When ordered Sn0.25Ge0.125Si0.625 (Cm) (uniaxial strain ∥ [001]: +2.4%) is calculated with PET-OMat-S (machine-learned potential), the volume is 24 Å³/atom. When Bi2OTe2 (P4/nmm) (fixed Bi2OSe2 cell) is calculated with PBE, the calculated smallest direct gap is 0.566 eV. We ran r2SCAN on NiCu2 (I4/mmm) (fixed PtCu2 cell) and found that its mean Fermi velocity is 4.562 10⁵ m/s. When silicon(IV) oxide (C2/c) is calculated with PBE, the formation energy is -2.8 eV/atom. As measured, SiO2 (α-tridymite) has a formation enthalpy of -909.06 kJ/mol (298 K). When ZrSe (P6_3/mmc) is calculated with PBEsol, the density of states within about 0.2 eV of the Fermi level is 0.375 states/eV per atom. When LaY3O6 (Cm) is calculated with PBEsol, the volume is 14 Å³/atom. When HfTa3Cr2C6 (C2) (no spin) is calculated with PBEsol, the density of states within about 0.4 eV of the Fermi level is 0.645 states/eV per atom and the energy relative to the ferromagnetic start is 170.5 meV per Cr atom. When KTaO3 (R3m) is calculated with MACE-MPA-0 (machine-learned potential), the formation energy is -2.8 eV/atom. Measurements on KTaO3 (perovskite, Pm-3m) find a formation enthalpy of -1408 kJ/mol (powder, calorimetry). We ran PBE on cubic trilithium antimonide and found that its hole mass (harmonic mean over directions) is 0.285 m_e. When CdSnO3 (R-3) (on the lattice of CoSnO3) is calculated with PBEsol, the mean distance to the nearest neighbour is 2.007 Å and the mean distance from the Cd site to its 6 nearest neighbours is 2.217 Å. When ReSSe (P63mc) is calculated with TPSS (remark: doubtful: it includes the strain energy of another functional's geometry), the formation energy is -0.1 eV/atom. We ran LDA on a 2D form of nickelous bromide and found that its lowest optical phonon at the zone centre (negative if imaginary) is 112.9 cm⁻¹.